DFT results

At the PBEsol level, ordered Cs0.5K0.5H (R3m, No. 160) (same cell size and shape as CsRbH2) (remark: without LO-TO splitting) shows a highest-frequency Γ mode without LO–TO splitting of 696 cm^-1.

At the rev-vdW-DF2 level, RuRhInSn intermetallic (F-43m, No. 216) (remark: without LO-TO splitting) shows a highest-frequency Γ mode without LO–TO splitting of 175 cm^-1.

At the r2SCAN level, GeSiC (Cm) (remark: without LO-TO splitting) shows a highest-frequency Γ mode without LO–TO splitting of 928 cm^-1.

According to rVV10, arsenic selenide (C2/m, No. 12) (uniaxial [010] strain of -0.5%) (remark: without LO-TO splitting) has a highest-frequency Γ mode without LO–TO splitting of 228 cm^-1.

At the PBEsol level, silicon carbide (I2_12_12_1, No. 24) (at 15 gigapascals) (remark: without LO-TO splitting) shows a highest-frequency Γ mode without LO–TO splitting of 976 cm^-1. When SiC (3-layer polytype, F-43m) at ambient pressure is measured, the highest zone-centre phonon is 795 cm⁻¹ (Raman).

At the HSE06 level, Ge5SSeTe3 (Cm, No. 8) (under biaxial strain of +2% in the (001) plane) (remark: without LO-TO splitting) shows a highest-frequency Γ mode without LO–TO splitting of 262 cm^-1.

According to MACE-MPA-0 (machine-learned potential), vanadium hafnium molybdenum carbide (VHf2MoC4) (Pmmm, No. 47) (remark: without LO-TO splitting) has a highest-frequency Γ mode without LO–TO splitting of 724 cm^-1.

According to PET-OMAD-S (machine-learned potential), strontium silver copper germanide (SrAgCuGe2) (I-4m2, No. 119) (remark: without LO-TO splitting) has a highest-frequency Γ mode without LO–TO splitting of 219 cm^-1.

According to SevenNet-l3i5 (machine-learned potential), Ta5W (P-3m1) (at 4 GPa) (remark: without LO-TO splitting) has a highest-frequency Γ mode without LO–TO splitting of 186 cm^-1.

According to PBEsol, indium(III) oxide (C2/m, No. 12) (uniaxial [100] strain of -3%) (remark: without LO-TO splitting) has a highest-frequency Γ mode without LO–TO splitting of 663 cm^-1. Experiment gives unstrained In2O3 (cubic bixbyite, Ia-3) a highest zone-centre phonon of 636.2 cm⁻¹ (single crystal, 10 K, Raman spectroscopy).

At the PBEsol level, chalcopyrite BCuS2 (uniaxial [110] strain of -1%) (remark: without LO-TO splitting) shows a highest-frequency Γ mode without LO–TO splitting of 665 cm^-1.

According to PBEsol, CoZn5 intermetallic (R32, No. 155) (remark: without LO-TO splitting) has a highest-frequency Γ mode without LO–TO splitting of 240 cm^-1.

At the PBEsol level, Pb6Se5Te (C2/m) (remark: without LO-TO splitting) shows a highest-frequency Γ mode without LO–TO splitting of 136 cm^-1.

According to r2SCAN, HIIn (Immm, No. 71) (remark: doubtful: it relaxed to a cell whose proportions differ from the given one's by over 8%; without LO-TO splitting) has a highest-frequency Γ mode without LO–TO splitting of 4370 cm^-1.

According to HSE06, zirconium bismuth selenide (ZrBiSe) (Immm, No. 71) (remark: without LO-TO splitting) has a highest-frequency Γ mode without LO–TO splitting of 228 cm^-1.

According to PBEsol, Sc2NbZn intermetallic (P4/mmm, No. 123) ((100)-plane biaxial strain: -3.6%, cell clamped out of plane) (remark: without LO-TO splitting) has a highest-frequency Γ mode without LO–TO splitting of 263 cm^-1.

At the r2SCAN level, Cd4HgTe5 (R3m) (remark: without LO-TO splitting) shows a highest-frequency Γ mode without LO–TO splitting of 157 cm^-1.

At the r2SCAN level, ScPd2Cu intermetallic (P4/mmm, No. 123) (remark: without LO-TO splitting) shows a highest-frequency Γ mode without LO–TO splitting of 232 cm^-1.

At the Stillinger-Weber (force field) level, Hg3CdSe2Te2 (Pmm2) (remark: without LO-TO splitting) shows a highest-frequency Γ mode without LO–TO splitting of 230 cm^-1.

At the r2SCAN level, CdMg4SSe4 (I-4m2) (remark: without LO-TO splitting) shows a highest-frequency Γ mode without LO–TO splitting of 356 cm^-1.

At the EAM (force field) level, TiCuAl2 (P4/mmm) (remark: doubtful: it relaxed to a cell whose proportions differ from the given one's by over 8%; without LO-TO splitting) shows a highest-frequency Γ mode without LO–TO splitting of 301 cm^-1.

At the r²SCAN+D3(BJ)-ATM level, calcium molybdate (P2/c, No. 13) (remark: without LO-TO splitting) shows a highest-frequency Γ mode without LO–TO splitting of 883 cm^-1. As measured, CaMoO4 (I41/a) has a highest zone-centre phonon of 877 cm⁻¹ (Raman spectroscopy).

At the PBEsol level, wurtzite cadmium sulphide (P6_3mc, No. 186) (uniaxial [1-100] strain of -1%) (remark: without LO-TO splitting) shows a highest-frequency Γ mode without LO–TO splitting of 297 cm^-1. When CdS (F-43m) is measured, the highest zone-centre phonon is 246 cm⁻¹ (film, 4.1 nm, 100 K, in situ resonant Raman).

According to PBEsol, ZrZnSb2 (Amm2) (remark: without LO-TO splitting) has a highest-frequency Γ mode without LO–TO splitting of 223 cm^-1.